Calculated properties

Experimentally, undoped AgInTe2 (I-42d) has a band gap of 0.96 eV. Within DFT-r2SCAN, the point defect Cd_{Ag} in chalcopyrite AgInTe2 (1 out of 8) is found to have a calculated largest gap near E_F of 0.452 eV and a calculated E_gap (HOMO-LUMO) of 0.000 eV.

The point defect P_{Al}^0 (next to 1 As and 3 P) in Al3As2Ga3P4 [Cm, #8] (supercell of 36 atoms) was studied in DFT-PBEsol, where its calculated largest gap near E_F equals 0.255 eV and its calculated E_gap (HOMO-LUMO) equals 0.255 eV.

Within AK13, the point defect S_{O} (next to 2 Bi) in bismuth molybdenum oxide (Bi6MoO12) [R-3, #148] (S doping level: 4.17%) is found to have a calculated largest gap near E_F of 2.512 eV and a calculated E_gap (HOMO-LUMO) of 2.512 eV.

Mo3S4Te4W [Pmm2, #25] was studied in DFT-HSE06, where its calculated largest gap near E_F equals 1.121 eV and its calculated E_gap (HOMO-LUMO) equals 1.121 eV.

tin zinc oxide (SnZnO2) [P-1, #2] was studied in HISS, where its calculated largest gap near E_F equals 2.833 eV and its calculated E_gap (HOMO-LUMO) equals 2.833 eV.

Within HSE03, indium aluminum arsenide (In2AlAs3) [Pm, #6] is found to have a calculated largest gap near E_F of 0.901 eV and a calculated E_gap (HOMO-LUMO) of 0.901 eV.

In the lab, undoped Fe3Al2Si3 (P-1) shows a band gap of 0.18 eV (polycrystal, Arrhenius plot of resistivity). Ga substituting for Al (15-fold site) in Fe3Al2Si3 [P-1] (1 in 8) was studied in DFT-HSE06, where its calculated largest gap near E_F equals 1.059 eV and its calculated E_gap (HOMO-LUMO) equals 1.059 eV.

Within DD-r2SCANH, the point defect V_{Li}^0 in sodium lithium tantalum sulfide (Na2LiTaS4) [P-42m, #111] (supercell of 32 atoms) is found to have a calculated largest gap near E_F of 4.250 eV, a calculated E_gap (HOMO-LUMO) of 0.000 eV, a total magnetic moment per cell of 1 μ_B and a largest atomic spin magnetic moment of 0.169 μ_B.